DFT results

[PET-OMAD-S (machine-learned potential)] orthorhombic HgZnSeTe in I2₁2₁2₁, orthorhombic, at 8 GPa (remark: without LO-TO splitting): top zone-centre optical mode = 273 cm-1
[hybrid DFT (HSE06)] tetragonal LuIrSi₃ in I4mm, tetragonal: formation energy = -0.80 eV/atom
[PBEsol+D3(BJ)] orthorhombic MgHg₂Te₃ in Imm2, orthorhombic: volume = 33.3 Å³/atom
[r2SCAN+D4] rhombohedral InGa₆P₇ in R3m, rhombohedral (remark: doubtful: it includes the strain energy of another functional's geometry): formation energy = -0.48 eV/atom
[DFT (r2SCAN)] orthorhombic Ag₂ZnGa in Cmmm, orthorhombic: softest optical mode frequency at q = 0 (negative if unstable) = -35.43 cm-1
[DFT (r2SCAN)] Mo, +1.6% biaxial strain in the (111) plane: cell length a = 3.169 Å, density = 10.02 g/cm^3, average nearest-neighbour interatomic distance = 2.689 Å, shortest Mo–neighbor distance in the first coordination shell = 2.689 Å, largest Mo–ligand distance in the first coordination shell = 2.762 Å, strain along the (111) plane normal = -1.410 %; vs experimental value: unstrained Mo (Im-3m): a = 3.15 Å; unstrained Mo (bcc, Im-3m): density 10.22 g/cm³ (293 K)
[HSE12s] tetragonal FeCo₂PdN in P4/mmm, tetragonal, +3.38% shear strain between [110] and [001]: theoretical VBM–CBM gap = 0.00 eV
[HSE12] 2H-WSe₂ in P6₃/mmc, hexagonal, +1.8% shear strain between [11-20] and [0001]: theoretical VBM–CBM gap = 1.66 eV; vs experimental value: unstrained WSe2 (2H, P63/mmc): band gap 1.2 eV
[r2SCAN+SOC] hexagonal InCu in P6₃/mmc, hexagonal, at 5 GPa: volume = 17.6 Å³/atom
[DFT (PBEsol)] hexagonal LiO in P-62m, hexagonal, +3% uniaxial strain along [1-100]: softest optical mode frequency at q = 0 (negative if unstable) = 100.6 cm-1, average lattice thermal conductivity at room temperature = 5.584 W/(m·K), lattice thermal conductivity perpendicular to the c axis at room temperature = 4.774 W/(m·K), lattice contribution to the c-axis thermal conductivity at room temperature = 7.206 W/(m·K), average κL at room temperature (isotopically pure) = 5.602 W/(m·K)
[DFT (PBEsol)] cubic HfGe in Fm-3m, cubic: volume = 19.3 Å³/atom
[N12] tetragonal Fe₂Sb in P4/nmm, tetragonal: average DOS within approximately ±0.4 eV of the Fermi level = 1.002 states/eV per atom, spin polarisation near the Fermi level = -25.34 %, largest single-site spin moment (m_max) = 2.077 Bohr magnetons